Task: estimate the PBEsol result for MgGeN2 (magnesium germanium nitride) in P3m1, #156 (at 8 GPa) (remark: doubtful).
Answer: shortest distance from N to its first shell of neighbours 1.744 Å

Task: estimate the PBE result for LuAlN2 in I41/amd (remark: without LO-TO splitting).
Answer: highest zone-center phonon frequency 629 cm⁻¹

Task: estimate the PBE result for WMo in R-3m, #166.
Answer: volume 16.4 Å³ per atom

Q: What does PBEsol give for double perovskite LiSr2ReO6 in Fm-3m?
A: The formation energy is -2.44 eV per atom.

Task: estimate the PBE result for FeCo2Ni in C2/m, #12 (+3% uniaxial strain along [010]).
Answer: density of states within about 0.2 eV of the Fermi level 1.073 states/eV per atom, mean Fermi velocity 2.649 10⁵ m/s, spin polarisation near the Fermi level -69.96 %, largest spin moment on one atom 2.645 μB, energy relative to the unstrained cell 5.053 meV/atom and uniaxial stress, positive in tension 4.662 GPa

Q: What does PET-OMat-S (machine-learned potential) give for LiY2ZnIn2 in P-6m2, #187?
A: The lowest optical phonon at the zone centre (negative if imaginary) is -52.71 cm⁻¹.

Q: What does PBE give for Bi2CrO6 in I-42m, #121?
A: The density is 6.817 g/cm³, the mean distance to the nearest neighbour is 1.986 Å, the lattice constant a is 4.229 Å, the lattice constant c is 15.41 Å and the mean distance from the Bi site to its 6 nearest neighbours is 2.400 Å.

Task: estimate the PBE result for Sc3TaO7 in C222_1, #20 (+1.6% biaxial strain in the (010) plane).
Answer: mean electron effective mass 1.45 electron masses

Q: What does WC give for Cs2AuAsCl6 in Fm-3m, #225 (remark: doubtful: it includes the strain energy of another functional's geometry)?
A: The formation energy is -1.39 eV per atom.

Q: What does PBEsol give for HfWSe5 in I4mm?
A: The density of states within about 0.2 eV of the Fermi level is 0.587 states/eV per atom.

Task: estimate the GLLB-SC result for WSeTe in P-3m1, #164 (-1% biaxial strain in the (0001) plane).
Answer: calculated band gap 1.10 eV

Q: What does PBE give for Ta2S5 in C2/m, #12?
A: The formation energy is -0.70 eV per atom.

Task: estimate the PBE result for Mn3Ir in P63/mmc (+1.5% uniaxial strain along [1-100]).
Answer: volume 11.8 Å³ per atom

Q: What does HSE06@PBE give for Ge2ZrSnO6 in I4mm, #107 (at 6 GPa)?
A: The calculated smallest direct gap is 3.558 eV.

Task: estimate the PBE result for Ga3Al3N5As in Cm, #8 (+2% biaxial strain in the (001) plane, other dimensions held).
Answer: mean distance to the nearest neighbour 2.010 Å, shortest distance from Ga to its first shell of neighbours 1.991 Å and longest distance from Ga to its first shell of neighbours 2.094 Å

Task: estimate the PBE result for Mg4Se3S in Pm-3m, #221 (+1.2% shear strain between [001] and [110]).
Answer: static dielectric constant 23.1

Q: What does r²SCAN give for Li2AuGa in F-43m, #216 (at 10 GPa)?
A: The density of states within about 0.2 eV of the Fermi level is 0.259 states/eV per atom and the mean Fermi velocity is 11.46 10⁵ m/s.

Q: What does PBEsol give for InHF2 in P4/mmm, #123 (+3% biaxial strain in the (001) plane) (remark: without LO-TO splitting)?
A: The highest zone-center phonon frequency is 1822 cm⁻¹.

Task: estimate the PBE0@PBE result for vacancy-ordered double perovskite cesium hexachlorostannate in Fm-3m, #225 (+2% biaxial strain in the (001) plane).
Answer: calculated band gap 4.72 eV
In experiments on unstrained Cs2SnCl6 (vacancy-ordered double perovskite, Fm-3m), the band gap is 3.9 eV.

Task: estimate the PBE+U result for Mg3ZnO4 in Pm-3m, #221 (+1% uniaxial strain along [110], other dimensions held).
Answer: calculated smallest direct gap 3.093 eV

Task: estimate the SevenNet-0+D3(BJ) (machine-learned potential) result for Cd2SSe in R3m, #160 (+1.5% biaxial strain in the (0001) plane, other dimensions held) (remark: without LO-TO splitting).
Answer: highest zone-center phonon frequency 246 cm⁻¹

Q: What does WC give for Ni2MnIn in Fm-3m, #225?
A: The density of states within about 0.2 eV of the Fermi level is 0.666 states/eV per atom, the mean Fermi velocity is 4.681 10⁵ m/s, the spin polarisation near the Fermi level is -32.68 % and the largest spin moment on one atom is 3.368 μB.
In the lab, it shows an ordered moment of 3.7 μB (for Mn, 15 K, XMCD).

Task: estimate the rev-vdW-DF2 result for ScAlN2 in Pna2_1, #33 (remark: doubtful: it includes the strain energy of another functional's geometry).
Answer: formation energy -1.70 eV per atom

Task: estimate the PBEsol result for hexagonal lanthanum oxysulfide in P-3m1, #164 (-1.2% biaxial strain in the (10-10) plane) (remark: without LO-TO splitting).
Answer: highest zone-center phonon frequency 412 cm⁻¹

Q: What does r2SCAN+D3(BJ) give for K2NaAsCl6 in Fm-3m (at 2 GPa)?
A: The mean electron effective mass is 0.53 electron masses.

Q: What does PBE+U give for Eu6Os7Ga16 in Fm-3m?
A: The volume is 18.6 Å³ per atom.

Q: What does PBE give for Sc3AlN4 in C2/m (+6.75% shear strain between [100] and [010]) (remark: without LO-TO splitting)?
A: The highest zone-center phonon frequency is 675 cm⁻¹.

Task: estimate the PBE result for In6PAs3Sb2 in P3m1.
Answer: volume 31.0 Å³ per atom

Task: estimate the MACE-MPA-0+D3(BJ) (machine-learned potential) result for Sb2Te3 in Pnma.
Answer: formation energy -0.08 eV per atom
As measured, Sb2Te3 (rhombohedral, R-3m) has a formation enthalpy of -56.5 kJ/mol (298 K).

Task: estimate the PBE0@PBE result for Mo4SeTe7 in P3m1.
Answer: calculated band gap 1.52 eV

Task: estimate the r²SCAN result for Cu3PSe4 (copper selenophosphate) in Pmn2_1, #31 (+0.5% biaxial strain in the (100) plane).
Answer: lattice constant a 7.646 Å, lattice constant b 6.700 Å, lattice constant c 6.407 Å, density 5.438 g/cm³, mean distance to the nearest neighbour 2.319 Å and shortest distance from Se to its first shell of neighbours 2.263 Å
In the lab, Cu3PSe4 (Pmn21) shows a = 7.685, b = 6.656, c = 6.377 Å (on the paper's own axes).

Q: What does PET-MAD-S 1.6 (machine-learned potential) give for BaNiS2 in P4/nmm (+1% uniaxial strain along [110])?
A: The energy relative to the unstrained cell is 0.930 meV/atom and the uniaxial stress, positive in tension is 1.365 GPa.